DFT results

| Formula | Space group | experimental value | Theory | Result |
|---|---|---|---|---|
| 2H-molybdenum(IV) telluride | - | bulk modulus 39.41 GPa (powder, synchrotron X-ray diffraction in a diamond anvil cell) | r2SCAN+rVV10 | slope of E_g versus pressure -93.4 meV/GPa; calculated V(dE_g/dV) 3.13 eV; calculated volume deformation potential of the minimum direct band gap -0.67 eV; bulk modulus 33.5 GPa |
| Cu2ZnZrS4 | I-42m | - | r2SCAN | slope of E_g versus pressure 16.1 meV/GPa; calculated V(dE_g/dV) -1.28 eV; calculated volume deformation potential of the minimum direct band gap -1.28 eV; bulk modulus 79.4 GPa |
| SrZnSb | C2/m | - | r2SCAN+rVV10 | slope of E_g versus pressure -5.1 meV/GPa; calculated V(dE_g/dV) 0.22 eV; calculated volume deformation potential of the minimum direct band gap -0.35 eV; bulk modulus 42.1 GPa |
| Co2In2O7 | I41/amd | - | r2SCAN+U | slope of E_g versus pressure -4.4 meV/GPa; calculated V(dE_g/dV) 0.97 eV; calculated volume deformation potential of the minimum direct band gap 0.97 eV; logarithmic derivative of the magnetic moment with respect to volume 1.75; bulk modulus 222 GPa |